{"formula": "BaTlO6I", "sg": "P312", "xc": "r2SCAN+D3(BJ)-ATM", "formation enthalpy [eV/atom]": -1.3}
{"formula": "LaCl2Br", "sg": "R-3m, #166", "xc": "DFT-LDA", "average volume per atom [Å^3/atom]": 26}
{"formula": "Ga4AlPAs4", "sg": "R3m, #160", "xc": "DFT-LDA", "average volume per atom [Å^3/atom]": 22}
{"formula": "La3Bi6SbAs2", "sg": "C2/m, #12", "case": "+0.5% biaxial strain in the (010) plane", "xc": "PET-OMat-S (machine-learned potential)", "remark": "doubtful: it relaxed to a cell whose proportions differ from the given one's by over 8%; without LO-TO splitting", "highest phonon wavenumber at q = 0 (without LO–TO splitting) [cm⁻¹]": 142}
{"formula": "V5Pt3", "sg": "P-4m2, #115", "xc": "DFT (PBEsol)", "remark": "without LO-TO splitting", "highest phonon wavenumber at q = 0 (without LO–TO splitting) [cm⁻¹]": 312}
{"formula": "In3AlP2As2", "sg": "Amm2, #38", "case": "+1.5% uniaxial strain along [001]", "xc": "r2SCAN meta-GGA", "ΔE vs. the undeformed cell [meV atom⁻¹]": 1.131, "uniaxial stress (+ tensile, − compressive) [GPa]": 0.959}
{"formula": "Cs2PbBr4", "sg": "C2/m", "xc": "r2SCAN meta-GGA", "a [Å]": 14.01, "lattice parameter b [Å]": 4.632, "unit cell dimension c [Å]": 9.603, "volumetric mass density [g/cm^3]": 4.653, "⟨dNN⟩ [Å]": 3.222, "∠(a, c) of the conventional cell [deg]": 114.7}
{"formula": "GaAl3N3As", "sg": "P3m1, #156", "case": "-1.6% biaxial strain in the (0001) plane", "xc": "HSE06 hybrid DFT", "electronic DOS in a window of about ±0.2 eV centered on the Fermi energy [states/eV per atom]": 0.083, "average of the two in-plane principal stresses (tension taken as positive) [GPa]": -5.113}
{"formula": "rock-salt GaN", "sg": "Fm-3m", "xc": "rSCAN", "average volume per atom [Å^3/atom]": 9, "measured": "GaN (P63mc): volume 11.52 Å³/atom (diffraction)"}
{"formula": "InGa2N2As", "sg": "P3m1, #156", "xc": "r2SCAN meta-GGA", "a [Å]": 3.567, "unit cell dimension c [Å]": 8.847, "volumetric mass density [g/cm^3]": 6.083, "⟨dNN⟩ [Å]": 2.041, "shortest bond length from As to its first coordination sphere [Å]": 2.335, "longest center-to-vertex distance in the As coordination polyhedron [Å]": 2.626}
{"formula": "L12 AuPd3", "xc": "HSE06 hybrid DFT", "formation enthalpy [eV/atom]": -0.1}
{"formula": "Zr4GeC2P", "sg": "P-6m2, #187", "xc": "r2SCAN meta-GGA", "ρ(300 K) [μΩ·cm]": 35}
{"formula": "AuF2", "sg": "Cmce", "case": "+2% uniaxial strain along [001]", "xc": "HSE06+D3(BJ)", "remark": "without LO-TO splitting", "highest phonon wavenumber at q = 0 (without LO–TO splitting) [cm⁻¹]": 513}
{"formula": "Ba2AgAs", "sg": "Fm-3m", "xc": "PBEsol on HSE06 bands + spin-orbit coupling", "directionally averaged electron mobility at 300 K [cm²/(V s)]": 605.0, "isotropically averaged hole mobility (T = 300 K) [cm²/(V s)]": 160.8}
{"formula": "ordered Ge0.25Si0.75", "sg": "P-4m2, #115", "xc": "r2SCAN meta-GGA", "remark": "doubtful: two programs disagree under PBEsol", "lattice thermal conductivity in the c direction at 300 K [W/(m K)]": 75.61, "measured": "Ge0.25Si0.75 (alloy, amorphous): thermal conductivity 0.76 W/(m K) (film, differential 3-omega)"}
{"formula": "RhPt2Zn4", "sg": "I4/mmm, #139", "xc": "DFT (PBEsol)", "remark": "without LO-TO splitting", "highest phonon wavenumber at q = 0 (without LO–TO splitting) [cm⁻¹]": 256}
{"formula": "hexagonal germanium dioxide", "case": "-1.5% biaxial strain in the (0001) plane", "xc": "r2SCAN meta-GGA", "static εr": 6, "measured": "unstrained GeO2 (P42/mnm): static permittivity 14.5 (single crystal, in the basal plane, infrared reflectance)"}
{"formula": "VCu3", "sg": "Pm-3m", "xc": "SevenNet-0 (machine-learned potential)", "average volume per atom [Å^3/atom]": 12}
{"formula": "Rh2Ni2Mg3In", "sg": "Fmmm, #69", "case": "-3% biaxial strain in the (100) plane", "xc": "r2SCAN+rVV10", "electronic DOS in a window of about ±0.2 eV centered on the Fermi energy [states/eV per atom]": 0.279, "ΔE vs. the undeformed cell [meV atom⁻¹]": 15.66, "average of the two in-plane principal stresses (tension taken as positive) [GPa]": -5.602}
{"formula": "MnAl2Te4", "sg": "I-42m, #121", "case": "+1.12% shear strain between [001] and [110]", "xc": "HSE06 hybrid DFT", "largest normal-mode wavenumber at the simulation cell's Brillouin-zone center [cm⁻¹]": 372.4, "maximum atom-resolved spin moment [μB]": 4.611, "ΔE vs. the undeformed cell [meV atom⁻¹]": 0.219, "shearing stress (τ) [GPa]": 0.196}
{"formula": "B2PAs", "sg": "Pmc2_1, #26", "xc": "HSE06 hybrid DFT", "longest center-to-vertex distance in the As coordination polyhedron [Å]": 2.074}
{"formula": "NbZr3CN3", "sg": "Pmm2, #25", "xc": "r2SCAN meta-GGA", "formation enthalpy [eV/atom]": -1.6}
{"formula": "MgCdZn2O4", "sg": "Cmmm, #65", "case": "+1.5% shear strain between [010] and [001]", "xc": "LDA (VWN)", "theoretical min. direct gap [eV]": 0.900}
{"formula": "Sr6GeO8", "sg": "Fm-3m, #225", "xc": "r2SCAN meta-GGA", "harmonic average of the effective mass of holes over crystal directions [m0]": 1.333, "largest normal-mode wavenumber at the simulation cell's Brillouin-zone center [cm⁻¹]": 494.5}